Calculated properties

r2SCAN+rVV10 run on Br2HY [P63/mmc] finished: ΔHf = -1.76 eV/atom
r2SCAN+U run on brownmillerite GaMnO5Sr2 finished: maximum local magnetic moment = 3.26 μ_B, magnetization = 0.00 T, energy of the lowest non-ferromagnetic order relative to the ferromagnetic state = -26 meV per magnetic atom; vs expt.: ordered moment 3.16 μB (for Mn, neutron powder diffraction)